Calculations on MgGeO2 in R-3m (using the MgGeN2 cell parameters) with DFT (r2SCAN) yield a hole mass (harmonic mean over directions) of 0.547 m_e. With DFT (r2SCAN), we obtain for TaWN2 in Imm2 a phonon-limited resistivity at 300 K of 25.7 μΩ cm. Calculations on ZnO in F-43m with HSE06@PBE yield a theoretical band gap of 2.44 eV. Experimentally, it has a band gap of 3.27 eV (zinc blende). Calculations on Cu2O in Pn-3m (P = 16 GPa) with PET-OMat-S+D3(BJ) (machine-learned potential) yield a volume of 11.4 Å³/atom. In experiments on Cu2O (Pn-3m) at ambient pressure, the volume is 12.96 Å³/atom (diffraction). With PET-OMAD-S (machine-learned potential), we obtain for anti-CdCl2-type Cs2O a volume of 33.4 Å³/atom. Experiment gives Cs2O (R-3m) a volume of 33.10 Å³/atom (diffraction). Calculations on InAlN2 in P3m1 (-3.6% equibiaxial strain in (10-10)) with DFT-PBEsol yield a volume of 12.4 Å³/atom. Calculations on Ca3NSb in Pm-3m with DFT-PBE yield a theoretical band gap of 0.37 eV. With DFT (LDA), we obtain for In3GaSb4 in P-43m a shear modulus (Hill average) of 24.19 GPa, a Young's modulus (Hill average) of 62.45 GPa, a highest zone-centre vibration of the computed cell of 201.7 cm⁻¹, an energy of mixing from GaSb and InSb in the F-43m structure of 9.491 meV/atom, a Poisson's ratio (Hill average) of 0.291 and a Vickers hardness (empirical estimate) of 3.653 GPa.